Simulation summary

KHfCl3 in P63/mmc by MACE-MPA-0 (machine-learned potential) → volume 26.5 Å³ per atom
Cd4 S1 Se7 Zn4 in Pm by r2SCAN → lattice constant a 6.760 Å, lattice constant b 4.114 Å, lattice constant c 14.50 Å
Al2 Fe1 Mn1 in I-4m2, (100)-oriented surface, 5.4-Å-thick slab by LDA → work function 4.65 eV
lithium niobite (LiNbO2), Sn_Nb, 1 of 8 replaced by LDA (remark: doubtful: it includes the strain energy of another functional's geometry) → substitution energy 6.00 eV
K2CuNbS4 in Fddd, (100) surface, 6.9 Å film by r2SCAN → mean distance to the nearest neighbour 2.462 Å, distance between the film's outermost nuclei 5.940 Å, shortest distance between two atoms 2.141 Å
Ca2 O4 Pt1 in Cmmm by r2SCAN → lattice constant a 6.782 Å, lattice constant b 9.212 Å, lattice constant c 3.229 Å
F6 Ga1 Nb1, film, in (001) orientation,, thickness: approx. 13 Å, indexing: ordered cell, substitution: Br for outermost F by MS1 → calculated band gap 2.98 eV
Sr3SiO5 in P4/ncc by SevenNet-0 (machine-learned potential) → formation energy -2.99 eV per atom
P6 Sc5 Zr1 in C2/m, (010)-oriented surface, 11.1-Å-thick slab by r²SCAN+SOC → work function 3.90 eV
Cu1 Ni1 Ru1 in P3m1, neutral Ni_Cu, 27 atoms per supercell, pure elements as reference by HSE06 (remark: doubtful: it includes the strain energy of another functional's geometry) → formation energy 0.14 eV
Ca1 Ge3 S4 in Pm by HSE06 → calculated widest gap near the Fermi level 1.089 eV, calculated gap between filled and empty levels 1.089 eV
C3 Sc4 in I-43d, Cd_Sc, 1 of 16 replaced by r2SCAN → lattice constant a 7.211 Å, mean distance from the doped site to its 3 nearest neighbours 2.329 Å, change in volume per atom 0.243 %
ruthenium monoboride in P63/mmc, (10-10)-oriented surface, 12.3-Å-thick slab by r2SCAN → work function 5.10 eV
As1 F1 La1 Rh1 in P4/nmm, (101)-oriented surface, 10.9-Å-thick slab by HSE06 → work function 3.67 eV
Al1 Ga4 P4 Sb1 in Cm by SevenNet-l3i5 (machine-learned potential) → formation energy -0.37 eV per atom
platinum ditelluride in P63mc by r²SCAN+D3(BJ) → density of states within about 0.2 eV of the Fermi level 0.311 states/eV per atom
Ca3 Ge2 Sr1 in Pmc21, (110)-oriented surface, 8.5-Å-thick slab by r²SCAN+rVV10 → electron affinity 2.26 eV
Ga2GeSe in I-42d, (110) surface, 4.0 Å film by PBEsol → electron affinity 3.84 eV
NbCo2Ga in Fm-3m, (110) surface, 4.2 Å film by HSE06 → density of states within about 0.2 eV of the Fermi level 0.149 states/eV per atom, spin polarisation near the Fermi level -0.30 %, largest spin moment on one atom 1.575 μB
As2 Se1 Te2, 2D sheet by PBEsol → electron affinity 4.15 eV
Ba2 Ca1 Mo1 O6 in C2/m, (010)-oriented surface, 11.7-Å-thick slab by HSE06 → calculated band gap 3.45 eV
NbNi2 in P63/mmc, (10-10) surface, 8.2 Å film by BEEF-vdW (remark: doubtful: it includes the strain energy of another functional's geometry) → surface energy 2.37 J/m²
O6 Pt2 Sr1 in P-31m, neutral V_Pt, 27 atoms per supercell, pure elements as reference by r2SCAN → formation energy 7.02 eV
Al2 Ge1 Se1 in I-42d, (110)-oriented surface, 10.1-Å-thick slab by HSE06 → electron affinity 4.29 eV
Co1 K3 N6 O12 in Fm-3, neutral V_O, 44 atoms per supercell, pure elements as reference by r²SCAN+rVV10 → formation energy 2.25 eV
Cr5 Mg1 Se5 Te3 in Cm by PBEsol → spin polarisation near the Fermi level 81.09 %, largest spin moment on one atom 3.328 μB
Br4 Mn1 Pb1 in P2/m, 2D sheet, 3-layer slab by r²SCAN+D3(BJ) → electron affinity 3.64 eV
Au2 Cu2 Sn1 in P4/mbm, Sb_Sn, 1 of 6 replaced by SOGGA → density of states within about 0.4 eV of the Fermi level 0.276 states/eV per atom
hcp titanium, (10-11)-oriented surface, 19.8-Å-thick slab by r2SCAN → work function 3.94 eV [experiment: Ti (P63/mmc): work function 4.33 eV (clean surface in vacuum)]
vanadium tetraphosphide in C2/c by r2SCAN → lattice constant a 5.243 Å, lattice constant b 10.95 Å, lattice constant c 5.841 Å, density 3.699 g/cm³, mean distance to the nearest neighbour 2.234 Å, β of the conventional cell 110.6 ° [experiment: a = 5.259, b = 10.997, c = 5.879 Å (structure refinement, on the paper's own axes)]
4Hb-tantalum disulfide, Nb_Ta (site 1 of 2), 1 of 12 replaced by PBEsol → density of states within about 0.4 eV of the Fermi level 0.531 states/eV per atom
Ag5 Au6 Ge1 in Immm, (001)-oriented surface, 18.3-Å-thick slab by SG4 → density of states within about 0.2 eV of the Fermi level 0.305 states/eV per atom